Calculated properties

| formula | symmetry | system | functional | result | measured |
|---|---|---|---|---|---|
| PrCu2Ge2 | I4/mmm | - | DFT-PBE | density 7.60 g/cm^3; E_compound − E_competing phases -68 meV per atom; electronic DOS g(E_F) 0.26 per eV per atom | - |
| Mn2O3 | C2/c | - | r2SCAN+rVV10 | largest local moment 3.21 μ_B; energetic preference for ferromagnetism over the lowest-lying alternative ordering -66.6 meV per magnetic atom | Mn2O3 (Pbca): ordered moment 3.1 μB (for Mn, 2 K, neutron powder diffraction) |
| BaMnAs2 | Imm2, orthorhombic | - | DFT (r2SCAN) | volume 25.8 Å³ per atom | - |
| Pd2Si (palladium silicide) | I4/mmm, tetragonal | nonmagnetic calculation | DFT (r2SCAN) | computed bandgap energy 0.00 eV | Pd2Si (P-62m): band gap 0 eV (a metal, no gap) |
| Ti4WMoGa2 | P4/mmm, tetragonal | - | DFT (r2SCAN) | density 8.12 g/cm^3; E_compound − E_competing phases 61 meV per atom; cohesive energy (E_coh) 5.09 eV/atom; electronic DOS g(E_F) 0.63 per eV per atom | - |
| Cs2BaPbF6 | R3, rhombohedral | - | DFT (r2SCAN) | computed direct gap E_g^dir 5.52 eV | - |
| BaHgF4 | I4/mcm, tetragonal | - | r2SCAN+rVV10 | enthalpy of formation -2.90 eV/atom | - |
| ScNiAl5Si3 | R3m, rhombohedral | - | DFT (r2SCAN) | volume 18.3 Å³ per atom | - |